rSCAN gives zinc-blende CdS (F$\bar{4}$3m) (uniaxial ε_[111] = +3.6%, ε$_{⊥}$ = 0) a computed band gap of 1.3 eV. Measurements on unstrained CdS (cubic, F-43m) find a band gap of 2.41 eV. DFT-LDA gives LaYCu$_{2}$O$_{4}$ (P2/m) a computed band gap of 2.2 eV. PBE0@PBE predicts that ZnTe (F-43m) has a computed band gap of 2.9 eV. Experiment gives it a band gap of 2.26 eV. DFT (PBEsol) predicts that iron pyrite (FeS$_{2}$) has a computed band gap of 0.3 eV. DFT (PBE) gives Ta$_{3}$TiC$_{4}$ (I4/mmm) a computed band gap of 0.0 eV. HSE06@PBE predicts that zinc-blende CdTe (F$\bar{4}$3m) ((001) in-plane biaxial strain of +0.5%) has a computed band gap of 1.4 eV. In the lab, unstrained CdTe (cubic, F-43m) shows a band gap of 1.44 eV (direct). GW (G0W0@PBE) gives TlCl (Fm$\bar{3}$m) (lattice parameters set to CsCl values) a computed band gap of 4.9 eV. Measurements on unstrained TlCl (Pm-3m) find a band gap of 3.2 eV (single crystal, luminescence excitation spectra). HSE06@PBE predicts that fluorite CdF$_{2}$ (biaxially strained by +2.4% in the (001) plane, cell otherwise fixed) has a computed band gap of 4.9 eV. As measured, unstrained CdF2 (cubic fluorite, Fm-3m) has a band gap of 8.0 eV. HSE06@PBE gives Be$_{2}$SeS (P$\bar{4}$m2) (m/n superlattice, m = 2, n = 2) a computed band gap of 3.6 eV. DFT (r2SCAN) gives VAl$_{3}$ (I4/mmm) (lattice parameters set to NbAl$_{3}$ values) a computed band gap of 0.0 eV. GFN1-xTB (tight binding) predicts that GeSi$_{3}$ (P3m1) ((0001) in-plane biaxial strain of -0.8%) has a computed band gap of 0.4 eV. DFT (PBE) predicts that YScGaN$_{3}$ (P3m1) ((0001) in-plane biaxial strain of -1.5%) has a computed band gap of 0.8 eV. DFT (PBEsol) predicts that hexagonal diamond Si (P63/mmc) (-3% biaxial strain in the (10-10) plane) has a computed band gap of 0.0 eV. In the lab, unstrained Si (4-layer polytype, P63/mmc) shows a band gap of 1.2 eV (optical transmission). DFT (PBE) predicts that ZrNiGe (F-43m) (on the lattice of TiNiGe) has a computed band gap of 0.8 eV. DFT (PBE) gives GaAl2N3 (I4/mmm) (-2.25% biaxial strain in the (100) plane, other dimensions held) a computed band gap of 2.7 eV. Experiment gives GaAl2N3 (alloy, P63mc) a band gap of 4.87 eV (film, optical transmittance and reflectance). DFT-LDA gives B2 MgAu a computed band gap of 0.0 eV.